Calculations on a neutral copper-on-antimony antisite (next to 1 Cu, 1 Fe and 2 Sb) in CuFe₃Sb₁₂ (space group R-3, rhombohedral) (32 atoms per supercell) with r2SCAN meta-GGA (remark: doubtful) yield a density of states within about 0.4 eV of the Fermi level of 0.382 states/eV per atom, a spin polarisation near the Fermi level of -11.43 %, a net spin moment of the cell of 3.486 μB and a largest spin moment on one atom of 2.571 μB.
With vdW-DF-cx, we obtain for a neutral Au vacancy (next to 2 Ag and 6 In) in Au2AgIn2 (space group Pmmn) (30-atom cell) a density of states within about 0.4 eV of the Fermi level of 0.343 states/eV per atom.
Calculations on Co₆BSi₂ (space group P-62m, hexagonal) with r²SCAN+rVV10 yield a density of states within about 0.4 eV of the Fermi level of 0.731 states/eV per atom, a spin polarisation near the Fermi level of -62.40 % and a largest spin moment on one atom of 1.300 μB.
With r2SCAN meta-GGA, we obtain for a hafnium atom occupying a tin lattice site in Sn₂V₂NbS₁₀ (space group P-3m1, trigonal) (1/6 substitution) a density of states within about 0.4 eV of the Fermi level of 0.395 states/eV per atom, a spin polarisation near the Fermi level of 67.87 %, a net spin moment of the cell of 7.283 μB and a largest spin moment on one atom of 1.267 μB.
Calculations on a germanium atom occupying a cobalt lattice site in fluorite-type CoSi₂ (1/8 substitution) with DFT-LDA yield a density of states within about 0.4 eV of the Fermi level of 0.238 states/eV per atom.
With HSE06 hybrid DFT, we obtain for RhCoNb₆ (space group Pm-3, cubic) a density of states within about 0.4 eV of the Fermi level of 0.514 states/eV per atom.
With r²SCAN-L, we obtain for a neutral zinc vacancy in Ga₂Zn₂CaBa (space group P-3m1, trigonal) (24 atoms per supercell) a density of states within about 0.4 eV of the Fermi level of 0.541 states/eV per atom.
Calculations on In substituting for Ga (site 2 of 2) in Sc5Ga3 (space group C2/m) (1 in 12) with DFT (PBEsol) yield a density of states within about 0.4 eV of the Fermi level of 1.000 states/eV per atom.
With DFT-LDA, we obtain for a neutral silicon vacancy (site 3 of 4) in Sn₄Si₄CGe₇ (space group Pm, monoclinic) (32 atoms per supercell) a density of states within about 0.4 eV of the Fermi level of 0.216 states/eV per atom.
With r2SCAN meta-GGA, we obtain for a strontium atom occupying a lanthanum lattice site in Ga₂Rh₃La (space group P6/mmm, hexagonal) (1/6 substitution) a density of states within about 0.4 eV of the Fermi level of 0.479 states/eV per atom.
Calculations on a neutral magnesium vacancy (site 2 of 3) in BiSn₃Mg₄Ba₂ (space group P-4m2, tetragonal) (30 atoms per supercell) with r2SCAN meta-GGA (remark: doubtful) yield a density of states within about 0.4 eV of the Fermi level of 0.304 states/eV per atom.
Calculations on kagome FeGe with DFT (PBEsol) yield a density of states within about 0.4 eV of the Fermi level of 0.861 states/eV per atom, a spin polarisation near the Fermi level of -55.14 % and a largest spin moment on one atom of 1.328 μB. As measured, FeGe (P6/mmm) has an ordered moment of 1.5 μB (B35-type hexagonal kagome (CoSn type), single crystal, for Fe, neutron scattering).
With HSE06 hybrid DFT, we obtain for Pd20Te7 (space group R-3) a density of states within about 0.4 eV of the Fermi level of 0.320 states/eV per atom.
With r²SCAN+SOC, we obtain for Y5TeSe5 (space group C2/m) a density of states within about 0.4 eV of the Fermi level of 0.342 states/eV per atom.
With r2SCAN meta-GGA, we obtain for NiTiAs (space group Pnma, orthorhombic) a density of states within about 0.4 eV of the Fermi level of 0.670 states/eV per atom.
With r²SCAN+SOC, we obtain for an aluminum atom occupying a zinc lattice site in Zn₂Ni₂Ca₃Sb₄ (space group P-3m1, trigonal) (1/6 substitution) a density of states within about 0.4 eV of the Fermi level of 0.446 states/eV per atom.
With r2SCAN meta-GGA, we obtain for a niobium atom occupying a hafnium lattice site in Al₃NiHf₂ (space group R-3m, rhombohedral) (1/8 substitution) a density of states within about 0.4 eV of the Fermi level of 0.715 states/eV per atom.
Calculations on a neutral germanium vacancy (9-fold site) in Pt₂Ca₃Ge₃ (space group P2₁/m, monoclinic) (32 atoms per supercell) with r²SCAN+SOC yield a density of states within about 0.4 eV of the Fermi level of 0.467 states/eV per atom.
Calculations on a neutral germanium vacancy (10-fold site) in Ni₃ZrGe₂Si₂ (space group Pm, monoclinic) (32 atoms per supercell) with DFT (PBEsol) yield a density of states within about 0.4 eV of the Fermi level of 0.429 states/eV per atom.
With HSE06 hybrid DFT, we obtain for Hf2S (space group P63/mmc) a density of states within about 0.4 eV of the Fermi level of 0.328 states/eV per atom.
With DFT (PBEsol), we obtain for a neutral scandium vacancy (8-fold site) in AuPt₂Sc₃ (space group P4/mmm, tetragonal) (24 atoms per supercell) a density of states within about 0.4 eV of the Fermi level of 0.604 states/eV per atom.
With r²SCAN+rVV10, we obtain for Pb₃SnCo₈Mn₄ (space group Pm-3m, cubic) a density of states within about 0.4 eV of the Fermi level of 0.623 states/eV per atom, a spin polarisation near the Fermi level of -14.53 %, a largest spin moment on one atom of 3.587 μB and an energy of mixing from MnCo2Sn and MnCo2Pb in the Fm-3m structure of 1.286 meV/atom.
Calculations on Ti6CN2O3 (space group C2/m) with HSE06 hybrid DFT yield a density of states within about 0.4 eV of the Fermi level of 0.322 states/eV per atom.
Calculations on AlAuNiZr (space group P-6m2, hexagonal) with TM yield a density of states within about 0.4 eV of the Fermi level of 0.485 states/eV per atom.
Calculations on a neutral Zn-on-Sn antisite in PtCuZn3Sn2 (space group P63/mmc) (42-atom cell) with DFT-LDA yield a density of states within about 0.4 eV of the Fermi level of 0.259 states/eV per atom.
With DFT (PBEsol), we obtain for a tin atom occupying a bismuth lattice site (site 1 of 3) in La₆SbBi₅ (space group C2/m, monoclinic) (1/15 substitution) a density of states within about 0.4 eV of the Fermi level of 0.331 states/eV per atom.
With r2SCAN meta-GGA, we obtain for a neutral O vacancy in Ti8C5O3 (space group R-3m) (32-atom cell) a density of states within about 0.4 eV of the Fermi level of 0.337 states/eV per atom.
With DFT-LDA, we obtain for a neutral P vacancy in AsP (space group P3m1) (36-atom cell) a density of states within about 0.4 eV of the Fermi level of 0.226 states/eV per atom.
Calculations on a thallium atom occupying a gallium lattice site (site 2 of 2) in AlGa₃Co₈Mn₄ (space group R-3m, rhombohedral) (1/9 substitution) with r2SCAN meta-GGA yield a density of states within about 0.4 eV of the Fermi level of 0.814 states/eV per atom, a spin polarisation near the Fermi level of 0.88 %, a net spin moment of the cell of 54.26 μB and a largest spin moment on one atom of 3.091 μB.
With OFR2, we obtain for Ni substituting for Ge in Fe3Ge (space group Fm-3m) (1 in 8) a density of states within about 0.4 eV of the Fermi level of 0.923 states/eV per atom, a spin polarisation near the Fermi level of -42.26 %, a net spin moment of the cell of 53.43 μB and a largest spin moment on one atom of 2.550 μB.
Calculations on a lead atom occupying a phosphorus lattice site in HgAsP (space group P3m1, trigonal) (1/9 substitution) with rVV10 yield a density of states within about 0.4 eV of the Fermi level of 0.171 states/eV per atom.
Calculations on an ultrathin sheet of Sn₂TaS₄Se₂ with WC yield a density of states within about 0.4 eV of the Fermi level of 0.269 states/eV per atom.